CoPt3 [Pm-3m] / BEEF-vdW / bulk modulus: 205 GPa
hcp zinc / PBE+D3 / bulk modulus: 84 GPa [lab value: bulk modulus 69.4 GPa]
wurtzite zinc sulphide / DFT (r2SCAN) / bulk modulus: 78 GPa [lab value: bulk modulus 76 GPa (single crystal)]
rock-salt ytterbium monosulfide [Fm-3m] / revPBE / bulk modulus: 55 GPa [lab value: bulk modulus 74 GPa]